| Formula | Symmetry | Case | Method | Calculated direct gap E_g,dir [eV] | lab value |
|---|---|---|---|---|---|
| AlInO3 | R3m | -2.25% isotropic strain within the (10-10) plane | HSE06@PBE | 4.022 | - |
| VTaCu6Se8 | P-4m2 | -1% isotropic strain within the (001) plane | GGA-PBEsol | 1.113 | - |
| 2H-tungsten(IV) selenide | P6_3/mmc | -1% isotropic strain within the (0001) plane | GLLB-SC | 2.063 | WSe2 (P63/mmc): smallest direct gap = 1.69 eV (as the energy of the A exciton, extrapolated to 0 K, by reflectance contrast spectroscopy, on a flake 20 nm thick) |
| GeSi5C6 | P31m | - | HSE06@PBE | 3.280 | - |
| BiSb5Se3Te6 | - | 2D sheet, uniaxial Δa/a_0 = +1.5%, with a the shortest lattice vector | PBE0@PBE | 1.708 | - |
| TiOSe | F-43m | lattice fixed to that of ZrOSe | rSCAN | 0.623 | - |
| Sb2WO6 | Aea2 | - | GGA-PBEsol | 1.175 | Sb2WO6 (P-1): band gap = 2.38 eV (nanostructure, UV-vis absorption edge of a suspension) |
| TiZrSr2O6 | I4/m | - | GGA-PBE | 2.625 | - |
| beta-gallium monosulfide | P6_3/mmc | - | HSE06@PBE | 2.438 | smallest direct gap = 2.79 eV (powder, diffuse reflectance) |
| NbScCa2O6 | P4/mmm | - | r²SCAN | 1.761 | - |
| ordered AlP0.5As0.5 | P3m1 | -3% isotropic strain within the (11-20) plane | HSE06@PBE | 2.303 | - |
| In2TeSe | R3m | at 8 GPa | r²SCAN+rVV10 | 0.912 | - |